First-principles data

HgPbCl6 [R-3] by GGA-PBEsol → theoretical minimum direct energy gap 0.678 eV
beta-erbium dihydride [Fm-3m], (110)-plane biaxial strain: +1% by r2SCAN meta-GGA → density of electronic states g(E) within roughly 0.2 eV on either side of the Fermi level 0.781 states/eV per atom, average Fermi velocity 1.777 10⁵ m/s, spin polarisation near the Fermi level -72.04 %, maximum local spin moment 2.784 μB, strain energy per atom -198.5 meV/atom, avg. in-plane stress (+ = tension) 2.560 GPa [experimental value: unstrained ErH2 (Fm-3m): ordered moment 2.75 μB (powder, for Er, 166Er Mössbauer hyperfine field)]
tetragonal AlGaS4Sr [P4/nbm] by HLE16 → hole effective mass (harmonic mean over directions) 1.225 m0
trigonal Pb5Se6Sn [P-31m] by GGA-PBEsol → volume 28 A^3/atom